Computed values

formula	space group	case	theory	remark	result	experiment
Ta2Se	P4/nmm	+3% biaxial strain in the (001) plane, other dimensions held	r²SCAN+D3(BJ)	without LO-TO splitting	highest optical phonon frequency at Γ 219 1/cm	-
potassium silver antimonide K3Ag3Sb2	R-3m, No. 166	-	DFT (r2SCAN)	-	ε∞ (isotropic average) 7.769; static refractive index n(0) averaged over directions 2.787	-
BrClF4HfK2	Cm, No. 8	-	PET-MAD-S 1.6 (machine-learned potential)	-	ΔHf -3.18 eV atom⁻¹	-
strontium tin oxide Sr2Sn3O8	C2/m, No. 12	-	hybrid DFT (HSE06)	-	me* 0.36 m_0	-
Ti-Nb-Mo-Ga compound TiNbMoGa	P4mm, No. 99	-	DFT (PBEsol)	-	ΔHf -0.34 eV atom⁻¹	-
FrPdH	Cmcm	-	hybrid DFT (HSE06)	-	calculated band gap 1.81 eV	-
cobalt palladium boride CoPdB2	Amm2, No. 38	-	hybrid DFT (HSE06)	without LO-TO splitting	highest optical phonon frequency at Γ 771 1/cm	-
indium gallium nitride InGaN2	I-42d, No. 122	biaxially strained by +1% in the (001) plane, cell otherwise fixed	DFT (r2SCAN)	-	strain energy 2.717 meV atom⁻¹; average in-plane stress (σxx + σyy)/2 (tensile > 0) 3.487 GPa	-
Pb3MgSe2Te2	R3m	+1% biaxial strain in the (10-10) plane	DFT (r2SCAN)	-	lattice constant a 4.352 angstrom; lattice constant c 43.88 angstrom; mass per unit volume 7.263 g/cm3; mean nearest-neighbour distance 3.022 angstrom; d_min(Se–first shell) 2.798 angstrom; longest center-to-vertex distance in the Se coordination polyhedron 3.214 angstrom	-
Ta-V-Co-Mo compound Ta2VCo2Mo	C2/m, No. 12	-	optB88-vdW	doubtful: it includes the strain energy of another functional's geometry	ΔHf -0.15 eV atom⁻¹	-
CaCu4P2	R-3m	-0.5% biaxial strain in the (0001) plane	hybrid DFT (HSE06)	-	softest optical mode frequency at q = 0 (negative if unstable) 90.80 1/cm	-
Be4SeTe3	Amm2, No. 38	biaxial ε∥ = +3%, (010) plane	AM05	without LO-TO splitting	highest optical phonon frequency at Γ 504 1/cm	-
Nb-Rh-Au compound Nb6RhAu	Pm-3, No. 200	-	DFT (r2SCAN)	-	volume per atom 17.4 Å3/atom	-
α-Sn	Fd-3m	-0.5% biaxial strain in the (110) plane	PET-OMat-S (machine-learned potential)	without LO-TO splitting	highest optical phonon frequency at Γ 180 1/cm	Sn (diamond cubic (alpha-Sn), Fd-3m): highest zone-centre phonon 198 cm⁻¹ (film, 300 K, Raman spectroscopy)
Hf-Rh-Ag-Au compound Hf8Rh2AgAu	I4/mmm, No. 139	-	DFT (r2SCAN)	-	DOS within ~0.4 eV of EF 0.565 states/eV per atom; largest normal-mode wavenumber at the simulation cell's Brillouin-zone center 176.8 1/cm; mixing energy relative to Hf4RhAu and Hf4RhAg in the P4/mmm structure -1.885 meV atom⁻¹	-
zirconium palladium silicide ZrPdSi	Pnma, No. 62	-	DFT (r2SCAN)	-	volume per atom 16.4 Å3/atom	-